Measurements on LiIO3 (P63) find a volume of 13.44 Å³/atom (diffraction). When LiIO3 (P63) is calculated with MACE-MPA-0 (machine-learned potential), the V/N is 13.9 Å³ per atom.